Computed values

crystal & symmetry & case & method & remark & result & measured \\
\hline
Zr$_2$BiLiO$_6$ & P4/mmm & - & DFT-PBE & - & density 5.834 g/cm³; mean distance to the nearest neighbour 2.224 Å; lattice constant a 4.111 Å; lattice constant c 8.328 Å; mean distance from the Li site to its 12 nearest neighbours 3.044 Å & - \\
Ir$_3$LaB$_2$ & P6/mmm & - & DFT-PBEsol & - & density 14.93 g/cm³; mean distance to the nearest neighbour 2.365 Å; lattice constant a 5.542 Å; lattice constant c 3.083 Å; mean distance from the La site to its 20 nearest neighbours 3.171 Å & a = 5.546, c = 3.115 Å (300 K, powder XRD) \\
CoPd$_2$PtSi$_4$ & Pm & - & DFT-PBE & - & density 8.443 g/cm³; mean distance to the nearest neighbour 2.370 Å; lattice constant a 5.489 Å; lattice constant b 3.447 Å; lattice constant c 6.020 Å; β of the conventional cell 90.33 ° & - \\
Ni$_3$O$_2$ & R-3m & - & DFT-PBEsol & - & density 6.405 g/cm³; mean distance to the nearest neighbour 1.768 Å; lattice constant a 5.732 Å; lattice constant c 5.687 Å; mean distance from the O site to its 6 nearest neighbours 2.313 Å & - \\
NiVSi & F-43m & - & DFT (LDA) & - & density 5.882 g/cm³; mean distance to the nearest neighbour 2.329 Å; lattice constant a 5.378 Å; mean distance from the V site to its 4 nearest neighbours 2.329 Å & - \\
Mn$_2$SbCl & P-6m2 & - & DFT-PBE & - & density 4.944 g/cm³; mean distance to the nearest neighbour 2.776 Å; lattice constant a 3.998 Å; lattice constant c 6.480 Å; mean distance from the Sb site to its 6 nearest neighbours 2.728 Å & - \\
Na$_3$As (sodium arsenide) & P6$_3$/mmc & - & DFT-PBE & - & density 2.352 g/cm³; mean distance to the nearest neighbour 2.963 Å; lattice constant a 5.090 Å; lattice constant c 9.057 Å; mean distance from the As site to its 11 nearest neighbours 3.154 Å & density 2.328 g/cm³ (hexagonal), a = 5.098, c = 9 Å (AsNa3 type (hP8)) \\
Ti$_2$ZrNbO$_8$ & Imm2 & - & DFT-PBE & - & density 4.858 g/cm³; mean distance to the nearest neighbour 1.992 Å; lattice constant a 6.685 Å; lattice constant b 6.782 Å; lattice constant c 6.149 Å & - \\
Cr2Cu2C & P4/mmm & - & DFT-PBE & not the ground state; doubtful & density 6.723 g/cm³; mean distance to the nearest neighbour 2.117 Å; lattice constant a 3.903 Å; lattice constant c 3.942 Å; mean distance from the Cu site to its 2 nearest neighbours 1.951 Å & - \\
MoTaN$_2$ & P3m1 & - & DFT-PBE & - & density 12.03 g/cm³; mean distance to the nearest neighbour 2.195 Å; lattice constant a 2.901 Å; lattice constant c 11.56 Å; mean distance from the Ta site to its 6 nearest neighbours 2.230 Å & - \\
BiSb$_3$Si$_4$O$_{14}$ & R-3m & - & DFT-PBE & - & density 6.326 g/cm³; mean distance to the nearest neighbour 1.929 Å; lattice constant a 6.976 Å; lattice constant c 17.01 Å; mean distance from the Si site to its 6 nearest neighbours 1.858 Å & - \\
TlLa$_3$ & Pm-3m & - & DFT-PBE & - & density 7.851 g/cm³; mean distance to the nearest neighbour 3.595 Å; lattice constant a 5.083 Å; mean distance from the Tl site to its 12 nearest neighbours 3.595 Å & a = 5.13 Å (diffraction) \\
In$_2$Ba$_6$NF & Fm-3m & under uniaxial strain of -1.2% in the [001] direction & DFT-PBEsol & - & density 5.445 g/cm³; mean distance to the nearest neighbour 2.915 Å; shortest distance from Ba to its first shell of neighbours 2.646 Å; longest distance from Ba to its first shell of neighbours 2.853 Å; mean transverse strain 0.397 % & - \\
rutile tungsten dioxide & P4$_2$/mnm & - & DFT-PBEsol & - & density 10.92 g/cm³; mean distance to the nearest neighbour 1.963 Å; lattice constant a 4.953 Å; lattice constant c 2.675 Å; mean distance from the W site to its 6 nearest neighbours 2.014 Å & WO2 (monoclinic, P21/c): density 10.8 g/cm³ (298 K) \\
SnCu$_4$As$_4$ & P-43m & - & DFT (r2SCAN) & - & density 6.056 g/cm³; mean distance to the nearest neighbour 2.405 Å; lattice constant a 5.692 Å; mean distance from the As site to its 5 nearest neighbours 2.444 Å & - \\
Zn$_2$MgO$_3$ & Cm & - & DFT-PBEsol & - & density 4.740 g/cm³; mean distance to the nearest neighbour 1.969 Å; lattice constant a 11.82 Å; lattice constant b 3.260 Å; lattice constant c 7.616 Å; β of the conventional cell 104.3 ° & - \\